Crystal; Symmetry; Theory; Mean atomic volume [A^3/atom]; experimental value
1T-TiSe2; P-3m1; rev-vdW-DF2; 21; volume = 21.60 Å³/atom (diffraction)
monoclinic NiGeF4; C2/c; DFT (PBEsol); 12; -